{"compound": "CrTiCN", "space_group": "Pmmm", "method": "MACE-MPA-0 (machine-learned potential)", "Hill-averaged shear modulus GH [GPa]": 116.4, "E_VRH [GPa]": 293.3, "Poisson's ratio νH in the Hill approximation": 0.260, "longitudinal sound velocity vl (polycrystalline) [km/s]": 7.837, "vt (polycrystal) [km/s]": 4.462, "elastic Debye temperature θD [K]": 711.5}
{"compound": "Sr3GeTe", "space_group": "P3m1", "method": "MACE-MPA-0 (machine-learned potential)", "remark": "without LO-TO splitting", "highest optical phonon frequency at Γ [cm^-1]": 188}
{"compound": "B2 ruthenium monoaluminide", "space_group": "Pm-3m", "method": "DFT (PBE)", "stiffness matrix element C44 [GPa]": 125.5, "orientationally averaged unscreened plasma frequency [eV]": 7.662, "directionally averaged resistivity–mean free path product [10⁻¹⁶ Ω m²]": 5.656, "Poisson's ratio νH in the Hill approximation": 0.277, "longitudinal sound velocity vl (polycrystalline) [km/s]": 6.657, "vt (polycrystal) [km/s]": 3.696, "experiment": "Poisson's ratio = 0.28 (polycrystal, experimental column of Table 8)"}
{"compound": "ZrCrN2", "space_group": "P-3m1", "system": "keeping the ZrMoN2 lattice", "method": "DFT (PBE)", "density of states within about 0.2 eV of the Fermi energy [states/eV per atom]": 0.473, "spin polarization ratio near the Fermi energy [%]": 45.41, "largest local magnetic moment (spin contribution) [μ_B]": 2.050}